1. Al5CoIr4 in P4/mmm, No. 123: DFT-r2SCAN magnetization M 0.05 μB/atom
2. CoFe2 in P-3m1, No. 164, biaxially strained by +1.2% in the (0001) plane: TM magnetization M 2.32 μB/atom
3. ThRhP in F-43m: DFT-r2SCAN ΔE_f -1.14 eV per atom
4. double perovskite Ba2CdWO6 in Fm-3m: DFT-PBEsol calculated minimum direct band gap 3.273 eV
5. Ba3Nb2ZrO9 in P-3m1: DFT-HSE06 calculated electronic band gap 0.00 eV
6. RhRuZr6 in I4/mmm, No. 139, biaxially strained by -3.6% in the (001) plane: DFT-r2SCAN DOS within ~0.2 eV of E_F 0.954 states/eV per atom, strain energy per atom 31.66 meV/atom, mean in-plane normal stress in the tension-positive convention -6.485 GPa
7. Pd3Se4 in C2/m, No. 12, uniaxial [100] strain of -1%: DFT-r2SCAN DOS within ~0.2 eV of E_F 0.448 states/eV per atom
8. SnAu in Pm-3m, No. 221: DFT-PBEsol DOS within ~0.2 eV of E_F 0.415 states/eV per atom, G_VRH 5.70 GPa, Young's modulus (Voigt–Reuss–Hill average) 16.77 GPa, energy per atom referenced to the P4/mmm structure -2.64 meV/atom, Poisson's ratio (Voigt–Reuss–Hill average) 0.470, aggregate compressional wave velocity V_P 2.840 km s⁻¹; vs lab value: SnAu (hexagonal, P63/mmc): Poisson's ratio 0.3 (resonance); SnAu (δ, P63/mmc): Young's modulus 87 GPa (bulk specimen, nanoindentation)
9. InCu6Pt in P-6m2, No. 187, pressure: 7.5 GPa: DFT-r2SCAN a-axis lattice constant 5.231 Å, c-axis length 4.243 Å, density 11.41 g/cm3, average nearest-neighbor distance ⟨d_NN⟩ 2.549 Å, d_min(Cu–first shell) 2.491 Å, maximum first-shell bond length around copper 2.740 Å
10. Ni5Mg in Cmmm, No. 65: DFT-PBEsol (remark: without LO-TO splitting) top zone-centre optical mode 362 cm^-1
11. Sn3In5AuCo3 in Cm, No. 8: DFT-HSE06 volume 20.2 A^3/atom
12. Cu5Mn3 in P2/m, No. 10, constrained to the Mn3Pd5 lattice: DFT-PBEsol DOS within ~0.4 eV of E_F 0.724 states/eV per atom, maximum site-projected spin moment 3.833 Bohr magnetons
13. Co2LaCaSi4 in Amm2, No. 38: DFT-r2SCAN volume 17.3 A^3/atom
14. AgSbS16F6 in C2/c, No. 15, pressure: 1 GPa: r2SCAN+D3(BJ)-ATM (remark: doubtful) harmonic mean of the directional hole effective masses 2.866 mₑ
15. RuNiSrGe2 in I-4m2, No. 119: PET-OMat-S (machine-learned potential) (remark: without LO-TO splitting) top zone-centre optical mode 274 cm^-1
16. CoRh2Sr2 in Immm, No. 71: PET-OMat-S (machine-learned potential) bulk modulus 61 GPa